Simulation summary

formula, space group, case, method, remark, result, measured
corundum-type In2O3(0001) surface, -, thickness t = 9.7 Å, HSE06, -, computed smallest direct gap 2.849 eV, "bulk In2O3 (cubic, Ia-3): band gap = 2.8 eV (direct)"
zinc-blende CdSe, F-43m, "(110) surface, 6.6 Å film", HSE06, -, computed smallest direct gap 2.344 eV, "bulk CdSe (sphalerite, F-43m): band gap = 1.7 eV (300 K, direct)"
tetragonal ordered ZnSe0.5Te0.5, #115, "neutral Te vacancy (V_Te), periodic cell with 32 atoms", HSE06@PBE, -, computed widest gap near the Fermi level 2.130 eV; computed gap between filled and empty levels 2.130 eV, "undoped ZnSe0.5Te0.5 (alloy, F-43m): band gap = 2.3 eV"
trigonal Ge3Si2C3, #156, -, PBEsol, doubtful: it includes the strain energy of another functional's geometry, energy of formation 0.43 eV/atom, -
Nb2CAs MAX phase, -, -, SCAN, -, density of states within about 0.4 eV of the Fermi level 0.334 states/eV per atom, -
rhombohedral ordered Ge0.3Si0.7, #160, "neutral Si on the Ge site (Si_Ge) (next to 4 Ge), 40-atom cell, Si-rich growth conditions", PBEsol, -, defect formation energy 0.03 eV, -
InAs(110) surface, -, thickness t = 4.3 Å, PBE, -, surface energy 0.39 J/m2, "surface energy = 0.43 J/m² (single crystal, (110) face, indentation)"
triclinic Sn3Se2S4, #2, -, PBE+D3(BJ), -, lattice constant a 6.451 Å; lattice constant b 6.451 Å; lattice constant c 6.959 Å; density 5.018 g/cm³; mean distance to the nearest neighbour 2.609 Å; mean spacing of the layers 5.897 Å, -
hexagonal CaGaGe, #194, "Si incorporated on the Ge sublattice (Si_Ge), site fraction 1/12", PBE, -, density of states within about 0.4 eV of the Fermi level 0.201 states/eV per atom, -
monoclinic Cd2MgZn3O6, #8, -, RPBE, -, energy of formation -1.45 eV/atom, -
orthorhombic Ba2AlSb, #38, -, PBE, -, lattice constant a 4.573 Å; lattice constant b 5.246 Å; lattice constant c 12.64 Å, -
Ti2MoAl, Fm-3m, "(110) surface, 6.7 Å film", LDA, -, work function 4.74 eV, -
Bi2Te2S, R-3m, "sheet, 3 layers", PBEsol+D3(BJ), -, mean electron mass 0.08 m_e, -
rhombohedral InGaNAs(11-20) surface, #160, thickness t = 3.7 Å, PBE+D3(BJ), -, electron affinity 3.95 eV, -
trigonal ZrSnS4, #156, "Ga incorporated on the Sn sublattice (Ga_Sn), site fraction 1/4", HSE06, doubtful, net spin moment of the cell 0.500 μB; largest spin moment on one atom 0.063 μB, -
hexagonal Hf3Nb2Ga3, #193, "neutral Hf on the Nb site (Hf_Nb), supercell size: 32 atoms, reference: pure elements", LDA, -, defect formation energy 0.15 eV, -
HfTi4N5, R-3m, "neutral N vacancy (site 1 of 3), 40-atom cell, from the pure elements", PBE, doubtful: it includes the strain energy of another functional's geometry, defect formation energy 3.04 eV, -
zinc-blende ZnS, F-43m, "(110) surface, 7.6 Å film", PBEsol, -, computed band gap 2.48 eV, "bulk ZnS (β, F-43m): band gap = 3.6 eV (0 K)"
hexagonal ordered Mg0.5Zn0.5O(11-20) surface, #187, thickness t = 5.3 Å, HSE06@PBE, -, electron affinity 3.37 eV, -
InAl3N2P2, Pm, -, r2SCAN, doubtful: it includes the strain energy of another functional's geometry, energy of formation -0.70 eV/atom, -
ZrSiS, P4/nmm, "(100) surface, 8.8 Å film", PET-MAD-S 1.6 (machine-learned potential), -, surface energy 1.79 J/m2, -
tetragonal HfSiO4(110) surface, #141, thickness t = 4.7 Å, PBE, -, ionization energy 7.84 eV, -
SnGeSe4, P2/m, "sheet, 1 layer", vdW-DF-cx, -, electron affinity 5.66 eV, -
cubic Tl2SnCl6, #225, -, PET-MAD-S 1.6 (machine-learned potential), -, volume 28.0 Å³/atom, volume = 27.53 Å³/atom (diffraction)